La<sub>2</sub>AgInSb<sub>4</sub> (P-4m2, no. 115), 3 GPa
functional: PBEsol
mean atomic volume: 26 Å^3/atom

pentlandite Co<sub>9</sub>S<sub>8</sub>
functional: MACE-MPA-0 (machine-learned potential)
mean atomic volume: 14 Å^3/atom
lab value: volume = 14.39 Å³/atom (diffraction)

Cs₂NaSbCl₆ (#123), ordered, space group P4/mmm, 67% unlike pairs
functional: PET-MAD-S 1.6 (machine-learned potential)
mean atomic volume: 32 Å^3/atom

wurtzite GaAs, biaxial ε<sub>∥</sub> = +2%, (10-10) plane
functional: Tersoff (force field)
mean atomic volume: 23 Å^3/atom
lab value: unstrained GaAs (F-43m): volume = 22.59 Å³/atom (diffraction)

monoclinic HfO<sub>2</sub>, biaxial ε<sub>∥</sub> = -2%, (001) plane
functional: PET-OMat-S (machine-learned potential)
mean atomic volume: 11 Å^3/atom
lab value: unstrained HfO2 (P21/c): volume = 11.53 Å³/atom (diffraction)

InGaSb2 (P3m1)
functional: PBEsol
mean atomic volume: 32 Å^3/atom

RuCo<sub>3</sub>Si<sub>8</sub> (R-3m, no. 166), under uniaxial strain of -1.2% in the [1-100] direction
functional: PET-OMat-S (machine-learned potential)
mean atomic volume: 13 Å^3/atom

Zn<sub>5</sub>S<sub>2</sub>Se<sub>2</sub>Te (I-4m2, no. 119), under uniaxial strain of +3% in the [001] direction
functional: PET-MAD-S 1.6 (machine-learned potential)
mean atomic volume: 23 Å^3/atom

WCl<sub>6</sub> (Im-3m, no. 229), biaxial ε<sub>∥</sub> = -0.5%, (001) plane
functional: rev-vdW-DF2
mean atomic volume: 34 Å^3/atom
lab value: unstrained WCl6 (R-3): volume = 25.50 Å³/atom (diffraction)

Ba<sub>3</sub>HfTi<sub>2</sub>O<sub>9</sub> (P4/mmm, no. 123)
functional: r2SCAN
mean atomic volume: 13 Å^3/atom

LaRu<sub>2</sub>P<sub>2</sub> (I4/mmm, no. 139), biaxial ε<sub>∥</sub> = +2.4%, (110) plane
functional: PBE
mean atomic volume: 19 Å^3/atom

α-Ti (P6<sub>3</sub>/mmc, no. 194), under uniaxial strain of +0.75% in the [0001] direction
functional: PBEsol
mean atomic volume: 17 Å^3/atom
lab value: unstrained Ti (P63/mmc): volume = 17.64 Å³/atom (diffraction)

D022 TaAl<sub>3</sub> (I4/mmm, no. 139), under uniaxial strain of +2% in the [001] direction
functional: EAM (force field)
mean atomic volume: 17 Å^3/atom
lab value: unstrained TaAl3 (I4/mmm): volume = 15.75 Å³/atom (293 K, diffraction)

V<sub>6</sub>Ni<sub>7</sub>Ga<sub>16</sub> (Fm-3m, no. 225)
functional: PBE
mean atomic volume: 14 Å^3/atom

BaSrTi<sub>2</sub>O<sub>6</sub> (P4mm, no. 99), under uniaxial strain of +2.4% in the [100] direction
functional: PET-OMAD-S (machine-learned potential)
mean atomic volume: 12 Å^3/atom

GaAl<sub>4</sub>As<sub>4</sub>Sb (R3m, no. 160), biaxial ε<sub>∥</sub> = -0.8%, (0001) plane
functional: PBE
mean atomic volume: 25 Å^3/atom